First-principles data

* BiTeCl (space group P63mc), on the r2SCAN+rVV10 structure: G₀W₀@r²SCAN calculated E_gap 2.1 eV [experiment: band gap 0.7 eV (polar hexagonal layered, optical spectroscopy)]